Simulation summary

orthorhombic MgGaAsSe [Pmn21]; PBEsol; total magnetic moment per atom 0.0 Bohr magnetons per atom
tetragonal RhCu12Ga3 [P4/mmm]; r²SCAN; V/N 12 Å³ per atom
Ta2C [Cmce], (001) surface; r²SCAN; work function Φ 5.0 eV
tetragonal CuAl2PN4(102) slab [I-42m]; r²SCAN; γ_surf 2.4 J/m2
X2-yttrium orthosilicate; r²SCAN; electron self-trapping energy 0.25 eV; electron polaron level below the CBM 1.36 eV; Y-centered electron polaron level depth 1.36 eV
triclinic Hf3TaSi6As2 [P-1]; OFR2; total magnetic moment per atom 0.0 Bohr magnetons per atom
tetragonal LiMg2GaTe4 [I-4]; r²SCAN+rVV10; E_f -0.9 eV per atom
orthorhombic Co2ScO2(BO3) [Pbam], (001) facet; r²SCAN; γ_surf 1.1 J/m2
c-boron arsenide; HSE06; calculated direct gap Eg^dir 4.12 eV; calculated SOC-corrected band gap 1.75 eV; density 5.24 g/cm^3; decomposition energy ΔEd (compound minus competing phases) 14 meV per atom; vs measured: smallest direct gap = 4.12 eV (zinc blende, 300 K, spectroscopic ellipsometry), band gap = 1.82 eV (cubic (zinc blende), single crystal, 300 K, UV-visible absorption), density = 5.22 g/cm³ (zincblende, 300 K)
chalcopyrite BeSnAs2 [I-42d]; DD-RSH-CAM with spin-orbit coupling; calculated difference between the lowest direct and fundamental band gaps (E_dir − Eg) in DD-RSH-CAM 0.17 eV
tetragonal Ti5N4 [I4/m], Cu as a dilute alloying solute; r²SCAN; solution energy of Cu 2.77 eV; Cu dissolution enthalpy under solute-saturated conditions 2.79 eV; V(cell with one Cu solute) − V(pristine cell) -0.4 Å³; heat of solution at saturation minus that from the element 0.02 eV
monoclinic NaY5W12O32 [Pm]; r²SCAN; density 8.46 g/cm^3; cohesive energy 6.72 eV per atom